Computed values

At the r2SCAN with the gap of HSE06, with independent particles level, Y5Si3N9 [Cmce] shows a highest principal refractive index n_max (633 nm) of 2.55.
According to r2SCAN+rVV10, YTeSe [C2/m] has a bulk modulus of 43 GPa.
At the r2SCAN level, NiSi2 [Fm-3m] shows a mean atomic volume of 13.0 Å^3/atom. In the lab, it shows a volume of 13.17 Å³/atom (diffraction).
At the r2SCAN level, Pd4CaSi2 [P4_2/mnm] shows a ΔHf of -0.77 eV/atom.
At the r2SCAN level, PbCaSr [Pnma] shows a mean atomic volume of 35.7 Å^3/atom. In experiments on it, the volume is 35.84 Å³/atom (diffraction).
At the r2SCAN level, Fe3Mn2Ge [P6_3/mmc] shows a computed Eg of 0.00 eV.
At the r2SCAN level, AcTmO3 [Pnma] shows a ΔHf of -3.84 eV/atom.
According to anisotropic Eliashberg theory in r2SCAN, Al8Ag [P-3m1] (spin-orbit: if heavy) has a superconducting transition temperature from anisotropic Eliashberg theory in r2SCAN, including any correction for spin-orbit coupling of 0.0 K.
According to vdW-DF-cx, molybdenum digermanide [Pnma] has a density ρ of 8.58 g/cm³, an energy relative to competing phases of -122 meV/atom and a N(EF) of 0.13 per eV per atom. Measurements on MoGe2 (β, MoSi2 type, I4/mmm) find a density of 8.91 g/cm³ (calculated from X-ray cell).
According to r2SCAN+rVV10, La4TlTe3 [Pm-3m] has a net magnetic moment μ of 0.00 Bohr magnetons per atom.
According to r2SCAN+rVV10, GaHgSbTe [Pmn2_1] has a mean atomic volume of 31.2 Å^3/atom.
At the r2SCAN level, Ga2Ti5C3 [R-3m] shows a shear modulus of elasticity of 129 GPa and an elastic modulus (E) of 306 GPa.
According to a fit to the RPA's screening (on r2SCAN's bands), NbTiYO6 [P2_1/c] has an inverse screening length of 1.44 Å⁻¹.
According to the bands' velocities (r2SCAN, with PBEsol's spin-orbit correction), NbHfB2 [Amm2] has an ωp (r2SCAN + SOC correction, if any) of 4.86 eV.
At the r2SCAN+rVV10 level, SnLu2O5 [Cmcm] shows a shear modulus of elasticity of 55 GPa and an elastic modulus (E) of 147 GPa.
According to HSE06, CuAgSe2 [P2_1/c] has a computed Eg of 0.80 eV.